Computed values

When Ca8La8Fe8Sn7AsO48 (space group P1) is calculated with r²SCAN+U (remark: the magnetic order is undecided), the largest atomic moment is 4.01 μB, the magnetisation is 0.01 T and the lead of parallel spins over the best other order is -19 meV per magnetic atom.
We ran r²SCAN on a (21-32) slab of PrPd3Zn2 (space group No. 191) and found that its surface energy is 1.4 J/m².
When a (110) slab of Zr4CoAg (space group No. 124) (without spin polarization) is calculated with r²SCAN, the work function is 3.3 eV.
When Mg2Ge2AsP3 (space group No. 5) is calculated with HSE06, the complexity factor of the holes in HSE06 is 0.9, the hole mass in HSE06, in the lightest direction is 0.31 mₑ, the hole mass in HSE06, in the heaviest direction is 0.58 mₑ, the least vertical distance from the holes' band to the next, near its edge, in HSE06 is 0.16 eV, the assured complexity factor of the holes in HSE06 is 0.9 and the assured density-of-states mass of the holes in HSE06 is 0.41 mₑ.
We ran r²SCAN on the (10-12) surface of ScTiB4 (space group P6/mmm) and found that its surface energy is 2.9 J/m².
When SrGeO3 (space group No. 14) is calculated with r²SCAN+rVV10, the bulk modulus is 79 GPa. As measured, SrGeO3 (Pm-3m) has a bulk modulus of 203 GPa (powder, synchrotron X-ray diffraction at 22-55 GPa).
When a (10-11) slab of ThCo3Si2 (space group No. 191) is calculated with r²SCAN, the surface energy is 1.9 J/m².
We ran r²SCAN on Ti2As (space group No. 139) and found that its bulk modulus is 144 GPa.
We ran r²SCAN on Ti4O (space group No. 148) and found that its net magnetic moment is 0.0 μB per atom.
When AgCuP2S2 (space group P21/m) is calculated with r²SCAN, the net magnetic moment is 0.0 μB per atom.
We ran r²SCAN on ThNi2Zn9 (space group No. 141) and found that its density is 8.80 g/cm³, its energy above competing phases is -21 meV/atom, its cohesive energy is 2.65 eV/atom and its states at Fermi level is 0.40 per eV per atom.
We ran r²SCAN+D4 on TaSe5 (space group Cmcm) and found that its exfoliation energy is 14.6 meV/Å² and its exfoliation energy without the dispersion term is 4.07 meV/Å².
When a (12-1) slab of Li4Bi2O5 (space group No. 2) is calculated with the study of adsorption in HSE06+D4 (starting from r²SCAN's structures), the adsorption energy of H by HSE06+D4 is 0.50 eV.
When TmCu4Be (space group No. 160) is calculated with r²SCAN (remark: 4f levels left out), the computed band gap is 0.0 eV.
When RbWOBr4 (space group C2/m) is calculated with r²SCAN, the density is 4.93 g/cm³, the energy above competing phases is 17 meV/atom and the cohesive energy is 3.77 eV/atom.
We ran r²SCAN on TlBS2 (space group R-3m) and found that its volume is 21 Å³ per atom. Experiment gives it a volume of 20.49 Å³/atom (diffraction).
We ran r²SCAN on the Be interstitial in Y8Si11 (space group No. 44) (remark: with one Si atom pushed out of its site) and found that its volume that one added Be atom takes up is 5.4 Å³.
We ran HSE06, as a correction to r²SCAN+rVV10 on a (11-20) slab of HgGa4As4S (space group No. 160) and found that its ionisation energy by HSE06 is 5.43 eV and its electron affinity by HSE06 at the most stable face is 4.27 eV.
When a (010) slab of Sc5Zr4N10 (space group No. 12) is calculated with the study of adsorption in HSE06+D4 (starting from r²SCAN's structures), the adsorption energy of CO by HSE06+D4 is -1.53 eV.
We ran DD-r²SCANH with spin-orbit coupling on CsLiCl2 (space group No. 129) and found that its excess of the least direct gap over the band gap by DD-r2SCANH is 0.19 eV.
We ran r²SCAN on Sc4As3Te (space group No. 65) (anion: As) and found that its energy of hydrolysis to AsH3 is -1.40 eV per H₂O.
When SrPrCuSe3 (space group Pnma) is calculated with r²SCAN+rVV10, the shear modulus is 28 GPa and the Young's modulus is 71 GPa.
We ran r²SCAN on the (001) surface of ZrNiBC (space group P4/nmm) and found that its adsorption energy of CO by r2SCAN is -1.17 eV.
When AgCuCdSnTe4 (space group I-4) (start: HSE06) is calculated with G0W0@HSE06, the least direct gap by G0W0 from HSE06 is 0.68 eV and the excess of the least direct gap over the band gap by G0W0 from HSE06 is 0.00 eV.
When a (114) slab of TiPd4Zn3 (space group No. 139) is calculated with RPBE, the adsorption energy of C by RPBE is 3.281 eV, the adsorption energy of CH3 by RPBE is 0.64 eV and the adsorption energy of C less that of CH3 by RPBE is 2.64 eV.
We ran r²SCAN on Cu64O (space group No. 225) (without spin polarization) and found that its density is 9.11 g/cm³, its cohesive energy is 3.88 eV/atom and its states at Fermi level is 0.236 per eV per atom.
We ran r²SCAN+D4 on Bi4CdTe7 (space group No. 164) and found that its density is 7.48 g/cm³ and its energy above competing phases is 14 meV/atom.
We ran r²SCAN+rVV10 on NbCu (space group Cmcm) and found that its formation energy is 0.1 eV per atom.
We ran r²SCAN on a (10-13) slab of Fe2Co3Si (space group No. 164) and found that its work function is 4.7 eV.
We ran r²SCAN+rVV10 on interstitial F in VTe4 (space group P4/mcc) and found that its volume that one added F atom takes up is 27.2 Å³ and its change of the cell's net moment with one F atom added is 2.49 μB.
When SrCd4Sn2 (space group No. 136) is calculated with r²SCAN, the volume is 27 Å³ per atom.
We ran r²SCAN+rVV10 on CaAl2O4 (space group Fd-3m) and found that its computed band gap is 4.9 eV.